Calculated properties

B2PAs (space group R3m), -1.2% biaxial strain in the (10-10) plane by evGW@r²SCAN → computed band gap 1.70 eV
C22H18Cl2N2Pd (space group P-1), at p = 4 GPa by r²SCAN+D3(BJ) → lowest optical phonon at the zone centre (negative if imaginary) 69.97 cm⁻¹
cubic germanium telluride (space group Fm-3m) by HSE06 (remark: doubtful) → computed smallest direct gap 0.463 eV
ordered MgSb0.5As1.5 (space group Cmc2_1) by GW (G0W0@PBEsol) → computed smallest direct gap 1.184 eV
GaAlPSb (space group P3m1), +1.12% shear strain between [0001] and [11-20] by r²SCAN → computed band gap 0.00 eV
C6H8N2O2 (space group P2_1/c), under biaxial strain of +1% in the (010) plane by rVV10 → energy relative to the unstrained cell 0.202 meV/atom, mean in-plane stress, positive in tension 0.374 GPa
Ca3 O7 Ti2 (space group Cmc2_1), at p = 20 GPa by r²SCAN → lattice constant a 18.97 Å, lattice constant b 5.231 Å, lattice constant c 5.249 Å, density 4.183 g/cm³, mean distance to the nearest neighbour 1.977 Å, shortest distance from O to its first shell of neighbours 1.884 Å [expt.: Ca3 O7 Ti2 (Cmc21): a = 19.507 Å (295 K, powder XRD, on the paper's own axes); Ca3 O7 Ti2 (Cmc21) at ambient pressure: density 3.75 g/cm³ (annealed at 1200 C)]
Al5 Nb1 Ti2 (space group I4/mmm) by r²SCAN → energy of formation -0.44 eV per atom
Ni4 V1 Y1 (space group F-43m) by r²SCAN (remark: not the ground state) → volume 13.7 Å³ per atom
Cs4 O4 Sn1 (space group C2/m) by N12 → computed smallest direct gap 1.446 eV
Fe1 In1 Y1 (space group C2/m), at p = 8 GPa by LDA → net moment 0.13 μB per atom
Li1 O1 Tl1 (space group Pmmn) by HSE06 → energy of formation -1.19 eV per atom